First-principles data

Task: estimate the LDA result for yttrium indium nitride (YInN₂) (R3̄m).
Answer: C13 104.4 GPa, C33 316.5 GPa, C44 73.04 GPa, VRH Poisson's ratio 0.289, longitudinal wave velocity of the polycrystalline aggregate 6.461 km/s and polycrystalline transverse sound velocity 3.521 km/s

Task: estimate the PBE+D4 result for Al₃P₂As (I4̄m2).
Answer: C13 62.35 GPa, C33 123.6 GPa, C44 60.23 GPa, VRH Poisson's ratio 0.266, Vickers hardness predicted by an empirical model 6.964 GPa and longitudinal wave velocity of the polycrystalline aggregate 7.112 km/s

Task: estimate the r2SCAN+D4 result for ordered InSe₀.₅S₀.₅ (P6̄m2).
Answer: C13 11.06 GPa, C33 30.48 GPa, C44 8.35 GPa and VRH Poisson's ratio 0.266

Task: estimate the PBE result for cadmium scandium sulfide (CdSc₂S₄) (I4̄).
Answer: C13 20.06 GPa, C33 34.46 GPa, C44 12.75 GPa, VRH Poisson's ratio 0.325, longitudinal wave velocity of the polycrystalline aggregate 3.537 km/s and polycrystalline transverse sound velocity 1.800 km/s

Q: What does GFN1-xTB (tight binding) give for WMoS2Se2 (P-6m2)?
A: The C13 is 11.92 GPa, the C33 is 78.15 GPa and the C44 is 9.30 GPa.

Q: What does PBEsol give for hcp Li?
A: The C13 is 4.56 GPa, the C33 is 31.38 GPa, the C44 is 4.13 GPa, the VRH Poisson's ratio is 0.345 and the longitudinal wave velocity of the polycrystalline aggregate is 5.901 km/s.
Measurements on Li (Im-3m) find a longitudinal speed of sound of 6030 m/s. Measurements on Li (bcc, Im-3m) find a Poisson's ratio of 0.36.

Q: What does LDA give for ReSSe (R3m)?
A: The C13 is 40.69 GPa, the C33 is 61.15 GPa, the C44 is 19.42 GPa and the VRH Poisson's ratio is 0.258.

Q: What does PBEsol give for lutetium scandium indium nitride (Lu₂ScInN₄) (I4̄m2)?
A: The C13 is 110.7 GPa, the C33 is 344.8 GPa, the C44 is 134.4 GPa, the VRH Poisson's ratio is 0.219, the longitudinal wave velocity of the polycrystalline aggregate is 6.208 km/s and the polycrystalline transverse sound velocity is 3.723 km/s.

Task: estimate the RPBE result for L10 ZnPt (P4/mmm).
Answer: C13 135.7 GPa, C33 195.3 GPa, C44 72.82 GPa, VRH Poisson's ratio 0.333, longitudinal wave velocity of the polycrystalline aggregate 4.084 km/s and polycrystalline transverse sound velocity 2.044 km/s

Task: estimate the PBE result for CdZn3S2Se2 (P3m1).
Answer: C13 35.21 GPa, C33 113.2 GPa and C44 20.55 GPa

Task: estimate the vdW-DF2 result for Mg₂PI (R3m).
Answer: C13 7.18 GPa, C33 27.95 GPa and C44 3.16 GPa

Task: estimate the r2SCAN result for vanadium tantalum carbide (VTaC₂) (P4/mmm).
Answer: C13 126.8 GPa, C33 714.2 GPa, C44 196.8 GPa, VRH Poisson's ratio 0.214, longitudinal wave velocity of the polycrystalline aggregate 7.773 km/s and polycrystalline transverse sound velocity 4.686 km/s

Task: estimate the PBEsol result for LiCaP (P-62m).
Answer: C13 28.50 GPa, C33 127.4 GPa and C44 51.63 GPa

Q: What does PBEsol give for GaAlAsSb (R3m)?
A: The C13 is 30.85 GPa, the C33 is 121.0 GPa and the C44 is 30.15 GPa.

Task: estimate the LDA result for CuAu-I ordered InGaAs2 (P-4m2) (remark: doubtful).
Answer: C13 50.85 GPa, C33 99.05 GPa and C44 44.56 GPa

Q: What does PBE+D3(BJ) give for zirconium telluride (ZrTe₂) (P3̄m1) (P = 3 GPa)?
A: The C13 is 32.48 GPa, the C33 is 109.4 GPa, the C44 is 41.04 GPa and the VRH Poisson's ratio is 0.232.

Q: What does PBE give for strontium lead fluoride (SrPbF₄) (R3̄m)?
A: The C13 is 50.47 GPa, the C33 is 96.40 GPa, the C44 is 28.33 GPa, the VRH Poisson's ratio is 0.325, the longitudinal wave velocity of the polycrystalline aggregate is 4.120 km/s and the polycrystalline transverse sound velocity is 2.097 km/s.

Task: estimate the PBE result for AlB2-type YB2 (P6/mmm).
Answer: C13 79.25 GPa, C33 339.3 GPa, C44 163.1 GPa, VRH Poisson's ratio 0.145, longitudinal wave velocity of the polycrystalline aggregate 8.547 km/s and polycrystalline transverse sound velocity 5.507 km/s

Task: estimate the PBEsol result for face-centered tetragonal In.
Answer: C13 43.52 GPa, C33 50.37 GPa, C44 13.44 GPa, VRH Poisson's ratio 0.453, longitudinal wave velocity of the polycrystalline aggregate 2.603 km/s and polycrystalline transverse sound velocity 0.766 km/s
As measured, In (I4/mmm) has a C13 of 41 GPa (tetragonal, In type), a C33 of 45.15 GPa (bct, single crystal, 300 K), a C44 of 6.51 GPa (tetragonal, single crystal), a Poisson's ratio of 0.45 (polycrystal, ultrasonic pulse-echo), a longitudinal speed of sound of 2.46 km/s (298 K) and a transverse speed of sound of 710 m/s (A6 (tetragonal)).

Q: What does LDA give for Sc₂Ge₂Se₅ (P3̄m1)?
A: The C13 is 21.51 GPa, the C33 is 62.56 GPa and the C44 is 15.58 GPa.

Q: What does PBEsol give for TiMoN2 (P-6m2)?
A: The C13 is 146.2 GPa, the C33 is 765.7 GPa and the C44 is 223.4 GPa.

Q: What does PBEsol give for ordered Sn₀.₅Si₀.₅C (P3m1)?
A: The C13 is 63.02 GPa, the C33 is 411.3 GPa and the C44 is 96.19 GPa.

Q: What does PBEsol give for scandium indium gallium oxide (Sc₂InGaO₆) (P3̄m1)?
A: The C13 is 85.66 GPa, the C33 is 264.6 GPa and the C44 is 63.40 GPa.

Q: What does PBEsol give for CSi₁₃ (R3)?
A: The C13 is 49.01 GPa, the C33 is 216.6 GPa, the C44 is 61.76 GPa, the VRH Poisson's ratio is 0.230, the Vickers hardness predicted by an empirical model is 10.31 GPa and the longitudinal wave velocity of the polycrystalline aggregate is 8.907 km/s.